Simulation summary

According to GLLB-SC, GaAlN2 (R-3m) has a computed minimum vertical band gap of 4.804 eV.
At the DD-RSH-CAM level, NaBrF2 (P63/mmc) (pressurized to 16 GPa) shows a computed minimum vertical band gap of 4.492 eV.
According to HSE06+D3, orthorhombic SiS2 (Ibam) (+3% uniaxial strain along [100]) has a computed minimum vertical band gap of 4.470 eV.
In the lab, Cd0.5Zn0.5S0.5Se0.5 (wurtzite, P63mc) shows a band gap of 2.43 eV (film, 300 K, optical transmission). At the M05-2X level, CdZnSSe (P63mc) (on the lattice of MgZnSSe) shows a computed minimum vertical band gap of 4.800 eV.